Simulation summary

[PBEsol] AlC₄SiZr₆ (space group P6̄m2): volume per atom = 15.2 Å³/atom
[PBEsol] PbTe₂Zn (space group P3m1): volume per atom = 35.0 Å³/atom
[SevenNet-0 (machine-learned potential)] ordered Mg₀.₈Cd₀.₂S (space group I4̄m2): volume per atom = 23.7 Å³/atom
[MACE-MPA-0 (machine-learned potential)] AlAs₃In₃P (space group Pm), at 4.5 GPa: volume per atom = 25.5 Å³/atom
[PBEsol] Al₂NP (space group P4̄m2): volume per atom = 15.0 Å³/atom
[LAK] Si₈Ta₃Ti (space group C222): volume per atom = 14.6 Å³/atom
[LDA] niobium arsenide (space group I4₁md): volume per atom = 16.9 Å³/atom [experimental value: volume 17.39 Å³/atom (diffraction)]
[r2SCAN] nickel disilicide (space group Fm3̄m), at 16 GPa: volume per atom = 12.0 Å³/atom [experimental value: NiSi2 (Fm-3m) at ambient pressure: volume 13.17 Å³/atom (diffraction)]
[PBEsol] magnesium chromite (space group Fd3̄m) (remark: not the ground state): volume per atom = 10.3 Å³/atom [experimental value: volume 10.33 Å³/atom (diffraction)]
[PET-OMat-S (machine-learned potential)] Mn2FeTe3 (space group R-3c), -1.5% biaxial strain in the (0001) plane: volume per atom = 21.2 Å³/atom
[PBE] Ca₄Ge₃Ni₄ (space group Cmcm): volume per atom = 19.6 Å³/atom
[PET-OMAD-S (machine-learned potential)] AgBiK₂ (space group Cmcm), -0.75% uniaxial strain along [100]: volume per atom = 34.3 Å³/atom [experimental value: unstrained AgBiK2 (C2221): volume 35.01 Å³/atom (diffraction)]
[PET-OMAD-S+D3(BJ) (machine-learned potential)] lanthanum oxide (space group P6/mmm), started as P321: volume per atom = 22.7 Å³/atom [experimental value: La2O3 (Ia-3): volume 18.62 Å³/atom (diffraction)]
[MACE-MPA-0 (machine-learned potential)] CoPdSi2 (space group P21), +0.5% biaxial strain in the (001) plane: volume per atom = 12.4 Å³/atom
[r2SCAN] Al₃As₅Ga₃Sb (space group P3m1), +1% biaxial strain in the (0001) plane: volume per atom = 24.2 Å³/atom
[MACE-MPA-0 (machine-learned potential)] MgO₆Ti₂Zn (space group Cm): volume per atom = 12.0 Å³/atom
[EAM (force field)] L12 Au₃Pt, +1% uniaxial strain along [111]: volume per atom = 17.3 Å³/atom
[PET-OMAD-S+D3(BJ) (machine-learned potential)] Mo4S3Se5 (space group Pm), +0.5% uniaxial strain along [100]: volume per atom = 17.9 Å³/atom
[GFN1-xTB (tight binding)] SnSi2Ge3 (space group Cc), +1.5% biaxial strain in the (001) plane: volume per atom = 24.9 Å³/atom
[PET-MAD-S 1.6 (machine-learned potential)] strontium tungstate (space group I4₁/amd): volume per atom = 16.9 Å³/atom
[CHGNet 0.3.0+D3(BJ) (machine-learned potential)] Sc2AlN3 (space group Immm), +1.5% biaxial strain in the (001) plane: volume per atom = 10.4 Å³/atom
[SevenNet-l3i5 (machine-learned potential)] As₂Cl₂NbTi (space group P2/m): volume per atom = 20.8 Å³/atom
[LDA] Cd₄Sb₂Se (space group P6̄m2): volume per atom = 32.4 Å³/atom
[PBEsol] Mg4MoN4 (space group P-43m): volume per atom = 12.5 Å³/atom
[r2SCAN] ordered Ge₀.₅Si₀.₅O₂ (space group Cmmm), +2.4% uniaxial strain along [100]: volume per atom = 8.7 Å³/atom
[PET-MAD-S 1.6 (machine-learned potential)] AlGaInN₃ (space group P3m1): volume per atom = 10.0 Å³/atom
[LDA] monoclinic HfO2 (space group P21/c): volume per atom = 11.0 Å³/atom [experimental value: volume 11.53 Å³/atom (diffraction)]
[rev-vdW-DF2] iron phosphorus trisulfide (space group C2/m), +2.4% biaxial strain in the (001) plane (remark: not the ground state): volume per atom = 19.5 Å³/atom [experimental value: unstrained FePS3 (C2/m): volume 19.73 Å³/atom (diffraction)]
[MACE-MPA-0+D3(BJ) (machine-learned potential)] GeNa₂O₄Zn (space group C222₁): volume per atom = 13.6 Å³/atom [experimental value: GeNa2O4Zn (Pc): volume 13.26 Å³/atom (diffraction)]
[MACE-MPA-0 (machine-learned potential)] L12 Fe₃Ga, +1.5% biaxial strain in the (001) plane: volume per atom = 12.3 Å³/atom [experimental value: unstrained Fe3Ga (Pm-3m): volume 12.67 Å³/atom (diffraction)]
[SevenNet-0 (machine-learned potential)] tetragonal lead titanate (remark: doubtful: it relaxed to a cell whose proportions differ from the given one's by over 8%): volume per atom = 14.3 Å³/atom [experimental value: volume 12.67 Å³/atom (158 K, diffraction)]
[r2SCAN] rock-salt titanium nitride (space group Fm3̄m): volume per atom = 9.5 Å³/atom [experimental value: volume 9.51 Å³/atom (diffraction)]